Simulation summary

1. MoCl3 (space group Pnna): r²SCAN+U+rVV10 atomic volume 24.6 Å³ per atom; vs experimental value: MoCl3 (C2/c): volume 22.32 Å³/atom (diffraction)